DFT results

formula & symmetry & case & method & remark & volume [Å³/atom] & measured \\
\hline
BaAu & Pnma & +0.75% uniaxial strain along [010] & LDA & - & 31 & unstrained BaAu (Pnma): volume = 32.83 Å³/atom (diffraction) \\
PMCA copper zinc tin sulfide & - & - & PET-OMAD-S (machine-learned potential) & - & 19 & Cu2ZnSnS4 (I-4): volume = 20.02 Å³/atom (293 K, diffraction) \\
ReTiS4 & R3m & - & rev-vdW-DF2 & - & 18 & - \\
monoclinic ordered Sn$_{0.5}$Ge$_{0.5}$SSe & Cm, No. 8 & +1% biaxial strain in the (100) plane & HSE06+D3 & - & 24 & - \\
rhombohedral Zn$_{2}$Hg$_{3}$Mg$_{2}$Se$_{7}$ & R3m, No. 160 & - & r2SCAN & - & 27 & - \\
triclinic Sn$_{3}$Ga$_{2}$Cd$_{2}$ & P$\bar{1}$, No. 2 & - & PBEsol & - & 24 & - \\
tetragonal Ga$_{6}$RuBa & P4/mmm, No. 123 & - & SevenNet-0 (machine-learned potential) & - & 21 & - \\
hexagonal InCaSi & P6$_{3}$/mmc, No. 194 & at 2 GPa & HSE06 & - & 22 & - \\
orthorhombic AgCNS & Pnnm & - & r2SCAN & - & 20 & volume = 20.16 Å³/atom (diffraction) \\
trigonal InSbSSe$_{2}$ & P3m1, No. 156 & +1% uniaxial strain along [11-20] & PET-OMAD-S+D3(BJ) (machine-learned potential) & - & 24 & - \\
hexagonal tin(IV) sulfide & P6$_{3}$/mmc, No. 194 & - & rev-vdW-DF2 & - & 22 & - \\
monoclinic MnLiKO$_{2}$ & C2/m, No. 12 & spins ferromagnetic & HISS & - & 13 & - \\
trigonal Sn$_{2}$CaBa$_{3}$O$_{9}$ & P$\bar{3}$m1, No. 164 & -2% biaxial strain in the (10-10) plane & PBEsol & - & 15 & - \\
C6H4S4 & P-1 & at 2 GPa & HSE06+D3(BJ) & doubtful: the cell isn't fully relaxed & 12 & C6H4S4 (P-1) at ambient pressure: volume = 14.46 Å³/atom (100 K, diffraction) \\
monoclinic SnNi$_{5}$ & C2/m, No. 12 & spins alternating (010) planes & r2SCAN & - & 12 & - \\
LaClAt2 & R3m & - & HSE06+D3 & - & 40 & - \\
rhombohedral magnesium germanium nitride & R$\bar{3}$m, No. 166 & +1% uniaxial strain along [1-100] & TM & - & 9 & - \\
rhombohedral W$_{2}$Ti$_{2}$HfN$_{5}$ & R3m, No. 160 & - & r2SCAN & - & 10 & - \\
Ni3Si & Fm-3m & - & PBEsol & - & 10 & - \\
HfZrTi2Si8 & Pm & +1.6% biaxial strain in the (100) plane & PBEsol & - & 15 & - \\
V2RhAuNi8 & P-4m2 & - & MACE-MPA-0 (machine-learned potential) & - & 12 & - \\
Cu9In4 & P-43m & at 7.5 GPa & PET-OMAD-S (machine-learned potential) & - & 13 & - \\
trigonal Ni$_{2}$CoMo$_{3}$Si$_{3}$ & P3m1, No. 156 & - & MACE-MPA-0 (machine-learned potential) & - & 14 & - \\
tetragonal NbPbNO$_{2}$ & P4/mmm, No. 123 & at 12 GPa & r2SCAN & - & 13 & - \\
Ba3SrTa2O9 & P63/m & - & PBEsol & - & 16 & volume = 16.35 Å³/atom (diffraction) \\
tetragonal ZnNa$_{2}$SiSe$_{4}$ & I$\bar{4}$, No. 82 & at 6 GPa & r2SCAN & - & 22 & - \\
CuAu-type IrNb & - & - & SCAN & - & 15 & volume = 15.67 Å³/atom (diffraction) \\
NaScO2 & R-3m & - & r2SCAN+D3(BJ) & - & 14 & volume = 11.77 Å³/atom (diffraction) \\
cubic strontium titanium oxide & - & - & SevenNet-l3i5+D3(BJ) (machine-learned potential) & - & 12 & volume = 11.91 Å³/atom (diffraction) \\
monoclinic V$_{2}$WS$_{2}$Se$_{4}$ & Cm, No. 8 & - & rev-vdW-DF2 & - & 19 & - \\
monoclinic CdVI$_{4}$ & C2/m, No. 12 & - & rev-vdW-DF2 & - & 34 & - \\
cubic RhZrLiSi & F$\bar{4}$3m, No. 216 & - & WC & - & 14 & - \\